DFT results

cobalt bromide (Pnnm)
functional: HSE06
computed band gap: 3.32 eV
measured: CoBr2 (P-3m1): band gap 3.0 eV (film, 1 layer, scanning tunnelling spectroscopy)

Ag2CdSiSeS3 (Cm)
functional: r2SCAN
computed band gap: 1.22 eV

CeFe2BeB5 (Imm2, #44)
functional: HSE06
computed band gap: 0.00 eV

molybdenum gallium boride (Mo<sub>2</sub>GaB<sub>2</sub>) (Cmmm)
functional: r2SCAN
computed band gap: 0.00 eV

BaMg2Sb2 (P-3m1)
functional: HSE06
computed band gap: 1.37 eV

ordered Ba<sub>1.5</sub>Sr<sub>0.5</sub>MgIrO<sub>6</sub> (Pn-3m)
functional: HSE06
computed band gap: 1.57 eV

Ti<sub>2</sub>NbAl intermetallic (Cmcm)
functional: r2SCAN
computed band gap: 0.00 eV

ScFe<sub>3</sub>Al<sub>2</sub> intermetallic (C2/m)
functional: r2SCAN
computed band gap: 0.00 eV

sodium terbium hafnium oxide (Na<sub>3</sub>TbHfO<sub>5</sub>) (P-1)
functional: r2SCAN
remark: 4f levels left out
computed band gap: 5.08 eV

Ag2 Cd1 S4 Si1 (I-42m)
functional: HSE06
computed band gap: 2.15 eV
measured: Ag2 Cd1 S4 Si1 (Pmn21): band gap 2.56 eV (powder, diffuse reflectance)

silver niobium oxide (C2/m)
functional: G0W0 with spin-orbit coupling
computed band gap: 3.27 eV
measured: AgNbO3 (phase not stated): band gap 2.8 eV (approximate)

GeTcO4 (I41md)
functional: HSE06
computed band gap: 1.93 eV